## GeSi₅ in I4̄m2, under an applied pressure of 4 GPa
Tersoff (force field) results
lowest optical phonon at the zone centre (negative if imaginary): 166.8 cm⁻¹

## GeLi₈O₆ in P6₃cm
DFT (LDA) results
volume: 8.8 Å³/atom
experiment: volume = 9.37 Å³/atom (diffraction)

## nickel silicide NiSi in Pmmn, under an applied pressure of 12 GPa
DFT-PBEsol results
remark: without LO-TO splitting
highest zone-center phonon: 461 cm-1
experiment: NiSi (Pnma): highest zone-centre phonon = 398 cm⁻¹ (film, Raman scattering at room temperature)

## Bi2SbS3 in P-3m1, at 1 GPa
DFT (LDA) results
lattice constant a: 4.375 Å
lattice constant c: 8.202 Å
density: 7.766 g/cm³
mean distance to the nearest neighbour: 2.863 Å
shortest distance from Sb to its first shell of neighbours: 2.846 Å
longest distance from Sb to its first shell of neighbours: 2.846 Å

## BiCuSeTe in Pmc2₁, +1% isotropic strain within the (100) plane
DFT-PBE results
energy relative to the unstrained cell: 0.654 meV/atom
mean in-plane stress, positive in tension: 0.409 GPa

## AgFeO2 in Cmcm, +1% uniaxial strain along [100]
DFT-PBE results
volume: 12.7 Å³/atom
experiment: unstrained AgFeO2 (R-3m): volume = 12.39 Å³/atom (diffraction)

## intermetallic Ag₃CuIn₈ in C222
r2SCAN+D3(BJ) results
remark: doubtful: it includes the strain energy of another functional's geometry
formation energy: -0.04 eV/atom

## GeSiW in Fdd2
WC results
calculated band gap: 0.00 eV

## Ge₃Ni₃PtSi in Pm
SCAN results
remark: doubtful: it includes the strain energy of another functional's geometry
formation energy: -0.46 eV/atom

## La2CdGe in Amm2
DFT-r2SCAN results
density of states within about 0.2 eV of the Fermi level: 0.984 states/eV per atom
mean Fermi velocity: 1.999 10⁵ m/s

## zirconium hafnium tantalum germanide Zr₂HfTaGe₄ in Pmmm, +0.5% isotropic strain within the (010) plane
PET-OMAD-S (machine-learned potential) results
volume: 18.1 Å³/atom

## sodium iron oxide NaFeO₂ in R3̄m, uniaxial [0001] strain of +1.6%, laterally clamped
CHGNet 0.3.0 (machine-learned potential) results
energy relative to the unstrained cell: 0.989 meV/atom
uniaxial stress, positive in tension: 1.788 GPa